DFT results

Task: estimate the MN12-L result for tetragonal Mg$_{6}$PtAg in I4/mmm.
Answer: computed energy gap 0.00 eV

Task: estimate the HSE06+BSE result for RbLiCl2 in P4/nmm (+1.6% uniaxial strain along [001]).
Answer: E$_{b}$ (lowest direct exciton) 0.878 eV, E$_{X}$ (lowest bright state) 5.492 eV and refractive index at 589 nm including excitonic effects 1.741

Q: What does RPA@r2SCAN give for Ti5Ta in P-62m (remark: doubtful: it includes the strain energy of another functional's geometry)?
A: The heat of formation is 0.07 eV/atom.

Q: What does HISS+SOC give for tetragonal AuIn$_{3}$P$_{2}$Te$_{2}$ in P$\bar{4}$m2?
A: The m$_{e}$* is 0.05 mₑ.

Q: What does SevenNet-0 (machine-learned potential) give for Mg2YNbO6 in R3?
A: The C44 is 65.86 GPa, the polycrystalline Poisson's ratio ν (Hill average) is 0.297, the polycrystalline longitudinal elastic wave velocity v$_{l}$ is 7.041 km s⁻¹, the transverse acoustic velocity v$_{T}$ in polycrystalline form is 3.784 km s⁻¹ and the θ$_{D}$^el is 547.9 K.

Task: estimate the DFT (r2SCAN) result for tetragonal PbO in P4$_{2}$/mnm.
Answer: mean atomic volume 19.2 Å^3/atom
Measurements on PbO (P4/nmm) find a volume of 19.68 Å³/atom (77 K, diffraction).

Q: What does PET-OMat-S (machine-learned potential) give for tetragonal Nb$_{2}$Au in I4/mcm?
A: The mean atomic volume is 18.6 Å^3/atom.

Q: What does rVV10 give for trigonal HfMo$_{3}$S$_{6}$Te$_{2}$ in P3m1?
A: The mean atomic volume is 21.3 Å^3/atom.

Task: estimate the rVV10 result for rhombohedral CaMgAsCl in R$\bar{3}$m.
Answer: lowest Γ-point phonon frequency excluding acoustic modes (imaginary reported as negative) 72.85 cm-1

Q: What does hybrid DFT (HSE06) give for cubic TiSeTe in F$\bar{4}$3m?
A: The computed energy gap is 0.00 eV.

Q: What does BEEF-vdW give for trigonal Hf$_{2}$C in P$\bar{3}$m1?
A: The mean atomic volume is 16.5 Å^3/atom.

Q: What does DFT (r2SCAN) give for cubic MgPtIn in F$\bar{4}$3m?
A: The mean atomic volume is 21.0 Å^3/atom.

Task: estimate the PET-MAD-S 1.6 (machine-learned potential) result for tetragonal ZnGeN$_{2}$ in I$\bar{4}$2d.
Answer: C44 150.5 GPa, polycrystalline Poisson's ratio ν (Hill average) 0.261, polycrystalline longitudinal elastic wave velocity v$_{l}$ 7.196 km s⁻¹, transverse acoustic velocity v$_{T}$ in polycrystalline form 4.092 km s⁻¹ and θ$_{D}$^el 603.3 K

Q: What does DFT (r2SCAN) give for rhombohedral Mg$_{2}$Ga$_{3}$AlO$_{8}$ in R3m ((0001) in-plane biaxial strain of -2.25%)?
A: The relative change in the (0001) interplanar spacing is 1.416 %.

Task: estimate the LAK result for cubic ScRhNiZn in F$\bar{4}$3m (remark: doubtful: the average over energy may be far from the value at the Fermi level itself, and can even change the other way).
Answer: N(E) within ~0.2 eV of E$_{F}$ 0.512 states/eV per atom

Q: What does DFT-PBEsol give for B2 CsI?
A: The mean atomic volume is 45.7 Å^3/atom.
Experiment gives it a volume of 47.62 Å³/atom (diffraction).

Task: estimate the DFT-PBEsol result for RhNiSi2 in P4mm.
Answer: computed energy gap 0.00 eV

Q: What does HISS+SOC give for tetragonal Cs$_{2}$Ca$_{2}$SbBi in P4mm?
A: The computed energy gap is 1.67 eV.

Q: What does hybrid DFT (HSE06) give for monoclinic AlPO$_{4}$ in P2/c?
A: The computed energy gap is 7.45 eV.
When AlPO4 (phase not stated) is measured, the optical gap is 8.1 eV.

Q: What does r2SCAN+rVV10 give for cubic Pt$_{7}$Ni in Fm$\bar{3}$m ((001) in-plane biaxial strain of +1%)?
A: The mean atomic volume is 14.8 Å^3/atom.

Q: What does SevenNet-0 (machine-learned potential) give for tetragonal TiNbGe$_{2}$As$_{2}$ in P4mm (remark: without LO-TO splitting)?
A: The highest phonon wavenumber at q = 0 (without LO–TO splitting) is 255 cm-1.

Task: estimate the GFN1-xTB (tight binding) result for GeSi2 in P3m1 (remark: without LO-TO splitting).
Answer: highest phonon wavenumber at q = 0 (without LO–TO splitting) 441 cm-1

Task: estimate the DFT-PBEsol result for tetragonal Cu$_{2}$ZnHfSe$_{4}$ in I$\bar{4}$2m.
Answer: lowest Γ-point phonon frequency excluding acoustic modes (imaginary reported as negative) 43.83 cm-1

Task: estimate the hybrid DFT (HSE06) result for In2Al3P4As in R3m.
Answer: heat of formation -0.52 eV/atom